With DFT-PBEsol, we obtain for α-Ti (space group P6₃/mmc) a ρ_0λ along c of 10.24 10⁻¹⁶ Ω m².
With rev-vdW-DF2, we obtain for AlB₃N₂As₂ (space group Pmm2) (at 4 GPa) an atomic volume of 12.6 Å^3/atom.
Calculations on SnHfS₃Se (space group Cm) (+2% biaxial strain parallel to (001)) with PBE+D3(BJ) yield a first-shell S bond distance (max.) of 2.655 Å and a perpendicular strain ε_⊥ along the (001) normal of -1.072 %.
With DFT-PBEsol, we obtain for Ni₃RuGe₂Si₂ (space group Pm) a mean density of states in a window of roughly ±0.2 eV centred on E_F of 0.244 states/eV per atom.
Calculations on ordered NiTe₀.₅Se₀.₅ (space group P6̄m2) (same cell size and shape as Cu₂TeSe) with DFT-PBE yield a mean density of states in a window of roughly ±0.2 eV centred on E_F of 0.789 states/eV per atom and a Fermi velocity averaged over the Fermi surface of 3.629 10⁵ m/s.
With DFT (LDA), we obtain for a 2D sheet of ordered Hf₀.₅Ti₀.₅Se₂ (uniaxial strain ε_xx = +4%, x ∥ shortest lattice vector) (remark: doubtful) a mean density of states in a window of roughly ±0.2 eV centred on E_F of 0.120 states/eV per atom.
With DFT-PBE, we obtain for Sr3TiRuO7 (space group I4mm) (on the lattice of Sr3HfRuO7) a spin polarisation in the vicinity of the Fermi level of -35.99 % and a highest spin moment of any atom of 1.395 μB.
Calculations on NiPdSi₂ (space group P4mm) with DFT-PBEsol yield a mean density of states in a window of roughly ±0.2 eV centred on E_F of 0.284 states/eV per atom and a Fermi velocity averaged over the Fermi surface of 6.377 10⁵ m/s.
Calculations on Sn₄Ag₃Au (space group P2/m) (same cell size and shape as AuCu₃Sn₄) with PW91 yield a mean density of states in a window of roughly ±0.2 eV centred on E_F of 0.314 states/eV per atom.
With DFT (LDA), we obtain for GeSiO4 (space group P21/c) (+1.5% uniaxial strain along [001]) an electron effective mass m* of 0.37 mₑ.
With DFT-PBE, we obtain for Ta₅P₆ (space group P6₃/mcm) an atomic volume of 16.9 Å^3/atom.
Calculations on ordered Ba₀.₅Sr₀.₅TiO₃ (space group Fm3̄m) with rSCAN yield a computed direct band gap of 2.178 eV. Experiment gives Ba0.5Sr0.5TiO3 (alloy, Pm-3m) a smallest direct gap of 3.96 eV (film, optical transmittance).